Calculated properties

* 33R-silicon carbide, uniaxial strain ε = -1.6% along [0001]: PET-OMAD-S+D3(BJ) (machine-learned potential) volume 10.0 Å³ per atom [measured: unstrained SiC (P3m1): volume 10.33 Å³/atom (diffraction)]
* Cd3Zn3TeS2Se3 in #157: Stillinger-Weber (force field) bulk modulus 65 GPa
* PbSrTi2O6 in #123, cell parameters taken from PbCaTi2O6: mBJ (remark: doubtful) mean electron mass 0.82 electron masses
* Pb3Ti3WO12 in #146: CHGNet 0.3.0 (machine-learned potential) (remark: without LO-TO splitting) top optical phonon 788 cm⁻¹
* Ba3P2As4I4 in #156: AM05 (remark: doubtful: it relaxed to a cell whose proportions differ from the given one's by over 8%) density of states within about 0.4 eV of the Fermi level 0.561 states/eV per atom
* Mn2AsPO6, sheet: r²SCAN+rVV10 (remark: not the ground state) net moment 1.00 μB per atom
* Al5InN6 in #12: LDA (remark: doubtful: it includes the strain energy of another functional's geometry) energy of formation -1.28 eV per atom
* RhCuAl2 in #225: PBEsol volume 13.1 Å³ per atom
* Y4GaSb in #166: optB88-vdW (remark: doubtful: it includes the strain energy of another functional's geometry) energy of formation -0.50 eV per atom
* TiMnO4 in #31: HSE06 (remark: not the ground state) largest spin moment on one atom 2.654 μB
* PbCdSSe in #160: PBEsol bulk modulus 67 GPa
* KMgYN2 in P-4m2: LDA elastic constant C13 8.38 GPa, elastic constant C33 59.41 GPa, elastic constant C44 2.97 GPa, Poisson's ratio (Hill average) 0.312